AlB2-type chromium diboride, under biaxial strain of -1.5% in the (0001) plane by DFT (LDA) -> average DOS within approximately ±0.2 eV of the Fermi level 0.822 states/eV per atom, mean Fermi velocity ⟨v_F⟩ 2.981 10⁵ m/s, spin polarisation of the electronic states near the Fermi level 32.33 %, maximum site-projected spin moment 0.266 Bohr magnetons, energy relative to the unstrained structure 6.473 meV/atom, mean in-plane stress (negative in compression) -8.534 GPa; vs experimental value: unstrained CrB2 (hexagonal C32 (AlB2-type), P6/mmm): ordered moment 0.5 μB (single crystal, for Cr, neutron scattering)
dinickel boride in I4/mcm, #140, uniaxial [001] strain of +1% by DFT-r2SCAN -> average DOS within approximately ±0.2 eV of the Fermi level 0.574 states/eV per atom, energy relative to the unstrained structure 0.787 meV/atom, σ (uniaxial, tension positive) 2.912 GPa
GaAlPBi in Pmn21, #31 by GAM -> average DOS within approximately ±0.2 eV of the Fermi level 0.054 states/eV per atom
SnFeRuZr in F-43m, #216, with the lattice vectors of ZrRuFeGe by optPBE-vdW -> average DOS within approximately ±0.2 eV of the Fermi level 0.142 states/eV per atom, Voigt–Reuss–Hill shear modulus 124.7 GPa, E_VRH 324.2 GPa, C11 427.9 GPa, C12 191.1 GPa, C44 129.1 GPa
Cd5S2Se3 in I4/mmm, #139, uniaxial [001] strain of -3.6% by WC -> average DOS within approximately ±0.2 eV of the Fermi level 0.262 states/eV per atom, energy relative to the unstrained structure 12.38 meV/atom, σ (uniaxial, tension positive) -5.456 GPa
PtZn7Ag in Fmm2 by DFT-HSE06 -> average DOS within approximately ±0.2 eV of the Fermi level 0.214 states/eV per atom
TiZnAu in I4mm by DFT-PBEsol -> average DOS within approximately ±0.2 eV of the Fermi level 0.814 states/eV per atom, mean Fermi velocity ⟨v_F⟩ 3.793 10⁵ m/s, spin polarisation of the electronic states near the Fermi level -18.11 %, maximum site-projected spin moment 0.406 Bohr magnetons
BiPtTlO6 in P312, #149, (10-10)-plane biaxial strain: +1.6%, cell clamped out of plane by DFT-PBEsol -> average DOS within approximately ±0.2 eV of the Fermi level 0.219 states/eV per atom, energy relative to the unstrained structure 4.684 meV/atom, mean in-plane stress (negative in compression) 3.816 GPa
CdTi4SiC2 in P-6m2, #187, with the lattice vectors of Ti4InSiC2 by r2SCAN+SOC -> average DOS within approximately ±0.2 eV of the Fermi level 0.400 states/eV per atom
CrLi2NaO4 in I-42m, #121 by WC -> average DOS within approximately ±0.2 eV of the Fermi level 0.514 states/eV per atom, spin polarisation of the electronic states near the Fermi level 100 %, maximum site-projected spin moment 0.915 Bohr magnetons
potassium hexachlororuthenate(IV) in P-3m1, #164 by DFT-PBEsol -> average DOS within approximately ±0.2 eV of the Fermi level 0.550 states/eV per atom, spin polarisation of the electronic states near the Fermi level -99.36 %
Co2MnB4 in Immm, #71 by DFT-PBEsol -> average DOS within approximately ±0.2 eV of the Fermi level 0.401 states/eV per atom, spin polarisation of the electronic states near the Fermi level 41.70 %, Voigt–Reuss–Hill shear modulus 166.1 GPa, E_VRH 422.6 GPa, maximum site-projected spin moment 1.449 Bohr magnetons, isotropic Poisson ratio (VRH) 0.273